Simulation summary

formula  symmetry  system  functional  remark  result  expt.
Sc₄HfZrSi₂O₁₄  Cm, No. 8  -  PBE  -  volume 13.4 Å³/atom  -
MgZn₂O₃  P3m1, No. 156  -  PBE  -  calculated smallest direct gap 1.235 eV  MgZn2O3 (alloy, P63mc): band gap 3.99 eV (film, optical transmission)
PtSeTe  P3m1, No. 156  at 0.5 GPa  vdW-DF2  doubtful: it relaxed to a cell whose proportions differ from the given one's by over 8%  volume 26.6 Å³/atom  -
TiMo  Cmmm, No. 65  -  rVV10  -  density of states at the Fermi level 1.209 states/eV per atom; mean Fermi velocity 4.357 10⁵ m/s  -
Zr₂SSe₃  P3̄m1, No. 164  P3̄m1 ordering, 25% unlike pairs  HSE06@PBE  -  calculated band gap 1.01 eV  -
Pd₃IrPt₂Ge₃  Pm, No. 6  biaxial ε∥ = +1.5%, (010) plane  PET-OMat-S (machine-learned potential)  -  energy relative to the unstrained cell 3.309 meV/atom; mean in-plane stress, positive in tension 2.007 GPa  -
Sn₂GePb  P4̄m2, No. 115  -  PET-MAD-S 1.6 (machine-learned potential)  -  lowest optical phonon at the zone centre (negative if imaginary) 35.82 cm⁻¹  -
AsI₃  R3̄, No. 148  -  r2SCAN+D3(BJ)  -  volume 38.6 Å³/atom  volume 40.19 Å³/atom (diffraction)
Ni₃In₃Sn₂  Pmm2, No. 25  -  PBEsol  -  density 7.996 g/cm³; mean distance to the nearest neighbour 2.510 Å; lattice constant a 4.569 Å; lattice constant b 7.456 Å; lattice constant c 4.620 Å; mean distance from the In site to its 12 nearest neighbours 3.119 Å  -
ilmenite-type MnSnO₃  -  -  PBE+U  -  volume 12.6 Å³/atom  volume 12.02 Å³/atom (diffraction)
HfZr₂N₃  P6̄m2, No. 187  -  PET-OMAD-S (machine-learned potential)  -  elastic constant C44 139.3 GPa; Poisson's ratio (Hill average) 0.238; longitudinal speed of sound in a polycrystal 6.678 km/s; transverse speed of sound in a polycrystal 3.918 km/s; elastic Debye temperature 571.2 K  -
LiReSbBi  I4/mmm, No. 139  -  PBE  doubtful: it includes the strain energy of another functional's geometry  formation energy 0.32 eV/atom  -
TiO  P4₂/mmc, No. 131  at 10 GPa  MACE-MPA-0 (machine-learned potential)  doubtful: it relaxed to a cell whose proportions differ from the given one's by over 8%  volume 11.2 Å³/atom  TiO (Fm-3m) at ambient pressure: volume 9.89 Å³/atom (diffraction)
Sn₃MgO₄  Amm2, No. 38  biaxial ε∥ = -0.8%, (001) plane  PBE0@PBE  -  calculated smallest direct gap 3.683 eV  -
wurtzite GaAs  P63mc  +1.5% uniaxial strain along [0001]  r2SCAN  -  lowest optical phonon at the zone centre (negative if imaginary) 62.16 cm⁻¹  -
CrNbS₄  P6̄m2, No. 187  biaxial ε∥ = +2.4%, (0001) plane  rVV10  doubtful  density of states within about 0.2 eV of the Fermi level 0.632 states/eV per atom; energy relative to the unstrained cell 14.25 meV/atom; mean in-plane stress, positive in tension 4.870 GPa  -
TaTiN2  P4/mmm  +1.6% biaxial strain in the (001) plane  CHGNet 0.3.0 (machine-learned potential)  -  volume 10.4 Å³/atom  -
Sr₂ScTaO₆  C2/m, No. 12  -  PBE  -  density 6.137 g/cm³; mean distance to the nearest neighbour 2.123 Å; lattice constant a 9.937 Å; lattice constant b 5.752 Å; lattice constant c 5.775 Å; β of the conventional cell 125.4 °  -
Li2TiMoO6  Pmm2  -  r2SCAN  doubtful  hole mass (harmonic mean over directions) 1.853 m_e  -
YTaO₄  C2/m, No. 12  -  PBE  -  calculated band gap 3.83 eV  YTaO4 (phase not stated): optical gap 5.0 eV (luminescence excitation spectrum)
HfScB₂  Pmc2₁, No. 26  with the lattice vectors of HfTiB₂  PBEsol  -  mean distance to the nearest neighbour 2.115 Å; mean distance from the Sc site to its 6 nearest neighbours 2.432 Å  -
Pt₃Cd₃Sn₂  Pmm2, No. 25  biaxial ε∥ = +3%, (001) plane  revPBE  doubtful  density of states within about 0.2 eV of the Fermi level 0.367 states/eV per atom  -
ZrTeO₄  Cmmm, No. 65  -  SevenNet-l3i5 (machine-learned potential)  -  formation energy -2.03 eV/atom  -
TiN  P6₃/mmc, No. 194  with the lattice vectors of HfN  RPBE  -  density of states within about 0.2 eV of the Fermi level 0.506 states/eV per atom  -